compound  space group  case  functional  remark  result  measured
KBi4O6I  P6/mmm  -  DFT-LDA  -  mean atomic volume 23.8 Å^3/atom  -
HfWO5  I4mm  -  vdW-DF-cx  -  calculated E_gap 1.45 eV  -
face-centered tetragonal In  -  -  RPBE  -  electronic density of states near the Fermi level (within about 0.2 eV) 0.480 states/eV per atom; Fermi-surface average of v_F 14.02 10⁵ m/s  -
PrRu3B2  P6/mmm  -3% biaxial strain in the (0001) plane  DFT (PBEsol)  -  calculated E_gap 0.00 eV  -
beta-SnS  Cmcm  -  DFT-LDA  -  calculated E_gap 0.27 eV  SnS (alpha-SnS, orthorhombic Pnma): band gap = 1.05 eV
MnPSe3  -  sheet  DFT (PBE)  not the ground state  workfunction 4.92 eV  -
1T-VS2  P-3m1  on the lattice of TiS2  rev-vdW-DF2  -  lowest Γ-point phonon frequency excluding acoustic modes (imaginary reported as negative) -74.81 cm⁻¹  -
Sc2InGaO6  P-3m1  -  DFT (PBEsol)  -  electron band mass 0.28 m_0  -